1. ordered MgAl0.75In0.25 in #166: LDA density of states within about 0.4 eV of the Fermi energy 0.408 states/eV per atom, mixing enthalpy with respect to R-3m MgAl and R-3m MgIn 16.06 meV per atom
2. CaZrSi2, thin (010)-oriented layer, roughly 8 angstroms thick, using the ordered phase's crystallographic axes, outermost calcium atoms replaced by lanthanum: revPBE WF 3.20 eV
3. LiNbO3-type LiTaO3, (11-20) surface, slab thickness = 10.4 Å: PBEsol E_vac − E_CBM 3.33 eV
4. zinc-blende AlAs in #216: LDA calculated energy band gap 1.41 eV [experiment: band gap = 2.15 eV (zincblende, 300 K, indirect, excitonic gap, photoluminescence)]
5. 2H-WTe2, two-dimensional (2D) nanosheet, 1L: rev-vdW-DF2 calculated energy band gap 1.11 eV [experiment: WTe2 (1T', 6-layer polytype): band gap = 0.06 eV (quantum spin Hall monolayer on bilayer graphene/6H-SiC, scanning tunneling spectroscopy)]
6. α-Ga2O3 in R-3c: SevenNet-0 (machine-learned potential) E_form -1.85 eV per atom [experiment: Ga2O3 (monoclinic, C2/m): formation enthalpy = -1089.1 kJ/mol (298 K)]
7. Ba2LaCu3O6 in #123, K at the Ba position (K_{Ba}), 1/4 substitution: PET-OMat-S (machine-learned potential) substitution energy 3.08 eV
8. TiAl2GaO6 in R3: PBEsol max. atomic spin moment ms 0.848 Bohr magnetons, mixing enthalpy with respect to R3 TiAl3O6 and R3 TiGa3O6 7.600 meV per atom
9. Sc2VN3 in P-3m1, Cd substituting for V, 1 in 4: LDA substitution energy 5.22 eV
10. WSSe in Cm, sheet, 2 layers: optB86b-vdW calculated energy band gap 1.30 eV [experiment: WSSe (P3m1): optical gap = 1.89 eV (film, 1 layer, 4 K, reflectance contrast and photoluminescence)]
11. Sr2Ca2SiGe in #31, (100) surface, slab thickness = 4.9 Å: PBEsol WF 2.11 eV
12. InGa5P6 in P1, neutral P vacancy (site 3 of 6), 24-atom cell: rSCAN (remark: doubtful) total magnetic moment per cell 0.444 Bohr magnetons, max. atomic spin moment ms 0.062 Bohr magnetons
13. Rb2PdAgF6 in #139: PBEsol length of lattice vector a 6.110 Å, lattice parameter c 8.640 Å
14. Lu2Se3 in #71, (010) surface, slab thickness = 8.3 Å: PBEsol valence band maximum below the vacuum level 5.39 eV
15. Ta8CoNi3 in #89: EAM (force field) volume 15.5 Å³ per atom
16. Mg2SnSiO6 in #146: PBEsol electron effective mass m* 0.38 m0